Computed values

In experiments on SrRuO3 (orthorhombic perovskite, Pnma) at ambient pressure, the saturation moment per atom is 0.32 μB (single crystal, magnetization).
Q: What does GGA-PBEsol give for cubic SRO (at 6 GPa) (remark: not the ground state)?
A: The magnetic moment is 0.24 μB per atom.

Q: What does r2SCAN+rVV10 give for Mg₂CeLa [Fm3̄m, cubic]?
A: The magnetic moment is 0.28 μB per atom.

Q: What does GGA-PBEsol give for Y166 (YMn₆Sn₆) [P6/mmm, hexagonal]?
A: The magnetic moment is 1.00 μB per atom.

In experiments on unstrained CoNi (alloy, Fm-3m), the saturation moment per atom is 1.235 μB (magnetic induction).
Q: What does DFT-LDA give for CoNi [P4/mmm] (+0.75% biaxial strain in the (001) plane)?
A: The magnetic moment is 1.09 μB per atom.